Q: What does LDA (VWN) give for Ru3Si2 (P-6m2)?
A: The DOS within ~0.2 eV of EF is 1.020 states/eV per atom.

Q: What does DFT-PBEsol give for TiYO3 (Pm-3m)?
A: The DOS within ~0.2 eV of EF is 0.366 states/eV per atom.

Q: What does r²SCAN+rVV10 give for MoN (I4/mmm)?
A: The DOS within ~0.2 eV of EF is 0.468 states/eV per atom.

Task: estimate the DFT-PBEsol result for HgNiF3 (Pm-3m).
Answer: DOS within ~0.2 eV of EF 0.521 states/eV per atom, spin polarization near EF -11.08 % and largest on-site spin moment 1.676 μ_B

Task: estimate the r²SCAN+D3(BJ) result for NbWS4 (Cm) (+2% biaxial strain in the (100) plane).
Answer: DOS within ~0.2 eV of EF 0.372 states/eV per atom, strain-induced change in total energy 12.45 meV per atom and average in-plane stress (σxx + σyy)/2 (tensile > 0) 5.317 GPa

Task: estimate the DFT-PBEsol result for BiVTe4 (P2/m) (-3.6% biaxial strain in the (001) plane, other dimensions held).
Answer: DOS within ~0.2 eV of EF 0.532 states/eV per atom, spin polarization near EF 31.92 %, largest on-site spin moment 0.976 μ_B and average in-plane stress (σxx + σyy)/2 (tensile > 0) -3.993 GPa

Task: estimate the PBE+D3(BJ) result for 1T-TaSe2 (-3% biaxial (0001) strain at constant perpendicular cell length).
Answer: DOS within ~0.2 eV of EF 0.439 states/eV per atom, average band velocity magnitude at EF 6.607 10⁵ m/s, strain-induced change in total energy 22.31 meV per atom and average in-plane stress (σxx + σyy)/2 (tensile > 0) -6.152 GPa

Q: What does DFT-r2SCAN give for WP (P-6m2)?
A: The DOS within ~0.2 eV of EF is 0.367 states/eV per atom and the average band velocity magnitude at EF is 6.938 10⁵ m/s.

Task: estimate the DFT-PBE result for NbVN2 (P3m1) (+1% uniaxial strain along [1-100]) (remark: doubtful: the average over energy may be far from the value at the Fermi level itself, and can even change the other way).
Answer: DOS within ~0.2 eV of EF 0.571 states/eV per atom

Q: What does DFT-PBE give for Mo2NbTaP4 (Imm2) (+1.6% biaxial (100) strain at constant perpendicular cell length)?
A: The DOS within ~0.2 eV of EF is 0.516 states/eV per atom, the strain-induced change in total energy is 11.79 meV per atom and the average in-plane stress (σxx + σyy)/2 (tensile > 0) is 7.725 GPa.

Task: estimate the revTPSS result for Zr3Ta2C5 (P-6m2).
Answer: DOS within ~0.2 eV of EF 0.566 states/eV per atom

Q: What does revPBE give for PtIrMoW (Pmm2)?
A: The DOS within ~0.2 eV of EF is 0.508 states/eV per atom and the average band velocity magnitude at EF is 5.308 10⁵ m/s.

Q: What does DFT-r2SCAN give for PbCdAg2 (Fm-3m) (lattice fixed to that of Li2CdPb)?
A: The DOS within ~0.2 eV of EF is 0.286 states/eV per atom and the average band velocity magnitude at EF is 12.22 10⁵ m/s.

Task: estimate the optB88-vdW result for TiZrHfN3 (P3m1) (biaxially strained by +1.2% in the (0001) plane).
Answer: DOS within ~0.2 eV of EF 0.363 states/eV per atom

Q: What does DFT (LDA) give for ReMoP2Cl2 (P-6m2) (at 3 gigapascals)?
A: The DOS within ~0.2 eV of EF is 0.792 states/eV per atom.

Task: estimate the DFT-r2SCAN result for hcp Ag (biaxially strained by -2.4% in the (0001) plane).
Answer: DOS within ~0.2 eV of EF 0.265 states/eV per atom, average band velocity magnitude at EF 14.39 10⁵ m/s and average in-plane stress (σxx + σyy)/2 (tensile > 0) -5.195 GPa

Q: What does DFT-PBEsol give for WMoRu6 (P-6m2) (+2% biaxial strain in the (0001) plane)?
A: The DOS within ~0.2 eV of EF is 1.027 states/eV per atom, the strain-induced change in total energy is 21.16 meV per atom and the average in-plane stress (σxx + σyy)/2 (tensile > 0) is 11.48 GPa.

Task: estimate the LAK result for FeB-type HfSi (Pnma).
Answer: DOS within ~0.2 eV of EF 0.196 states/eV per atom

Q: What does LAK give for CoPtSi4 (R-3m)?
A: The DOS within ~0.2 eV of EF is 0.179 states/eV per atom.

Q: What does DFT-PBEsol give for rock-salt InSb (Fm-3m)?
A: The DOS within ~0.2 eV of EF is 0.644 states/eV per atom and the average band velocity magnitude at EF is 9.772 10⁵ m/s.

Task: estimate the DFT-PBEsol result for In2Ti3Zr3C2 (P-4m2) (biaxially strained by +1.5% in the (001) plane).
Answer: DOS within ~0.2 eV of EF 0.678 states/eV per atom, strain-induced change in total energy 7.378 meV per atom and average in-plane stress (σxx + σyy)/2 (tensile > 0) 4.580 GPa

In the lab, HfN (Fm-3m) shows a shear modulus of 202 GPa (cubic), a Young's modulus of 530 GPa (fcc), a C11 of 679 GPa (rock salt) and a C12 of 119 GPa (rock salt).
Q: What does DFT-PBEsol give for rock-salt HfN?
A: The DOS within ~0.2 eV of EF is 0.298 states/eV per atom, the average band velocity magnitude at EF is 11.04 10⁵ m/s, the shear modulus (VRH average) is 167.7 GPa, the aggregate Young's modulus Y (VRH) is 422.2 GPa, the stiffness matrix element C11 is 646.7 GPa and the stiffness matrix element C12 is 114.7 GPa.

Q: What does WC give for V5C2N3 (R-3m) (at 8 gigapascals)?
A: The DOS within ~0.2 eV of EF is 0.611 states/eV per atom.

Q: What does DFT-PBE give for a 2D sheet of CrTe2 (uniaxial strain εyy = +1%, y in-plane and ⊥ shortest lattice vector)?
A: The DOS within ~0.2 eV of EF is 0.550 states/eV per atom, the spin polarization near EF is 64.45 % and the largest on-site spin moment is 2.895 μ_B.

Q: What does DFT-r2SCAN give for NbSi4C5 (P3m1)?
A: The DOS within ~0.2 eV of EF is 0.309 states/eV per atom.

Q: What does DFT-PBE give for Gd2GeSi (Amm2) (+1.6% biaxial strain in the (001) plane)?
A: The DOS within ~0.2 eV of EF is 0.725 states/eV per atom, the average band velocity magnitude at EF is 3.147 10⁵ m/s, the spin polarization near EF is -26.68 % and the largest on-site spin moment is 7.046 μ_B.

As measured, ZrN (Fm-3m) has a shear modulus of 157 GPa (cubic rocksalt), a Young's modulus of 510 GPa (fcc), a C11 of 471 GPa (rock salt) and a C12 of 88 GPa (295 K, neutron scattering).
Task: estimate the DFT-PBEsol result for rock-salt ZrN (Fm-3m).
Answer: DOS within ~0.2 eV of EF 0.325 states/eV per atom, average band velocity magnitude at EF 10.46 10⁵ m/s, shear modulus (VRH average) 157.9 GPa, aggregate Young's modulus Y (VRH) 395.4 GPa, stiffness matrix element C11 583.9 GPa and stiffness matrix element C12 106.4 GPa

Q: What does DFT-PBEsol give for NiCo3Si4 (R3) (biaxially strained by -1.5% in the (0001) plane)?
A: The DOS within ~0.2 eV of EF is 0.406 states/eV per atom.

Q: What does DFT-PBE give for La2FeSiO6 (P4/mmm)?
A: The DOS within ~0.2 eV of EF is 0.214 states/eV per atom, the spin polarization near EF is -50.09 % and the largest on-site spin moment is 2.297 μ_B.

Q: What does DFT (LDA) give for W3GeSi5 (Fmm2) (at 4 GPa) (remark: doubtful)?
A: The DOS within ~0.2 eV of EF is 0.092 states/eV per atom.

Task: estimate the DFT-PBEsol result for PtFe2CrTi4 (R3m) (remark: doubtful).
Answer: DOS within ~0.2 eV of EF 0.368 states/eV per atom

Task: estimate the DFT-PBEsol result for Co3RuGeSi3 (R3) (+1.5% biaxial (0001) strain at constant perpendicular cell length).
Answer: DOS within ~0.2 eV of EF 0.639 states/eV per atom, spin polarization near EF -44.76 % and largest on-site spin moment 0.289 μ_B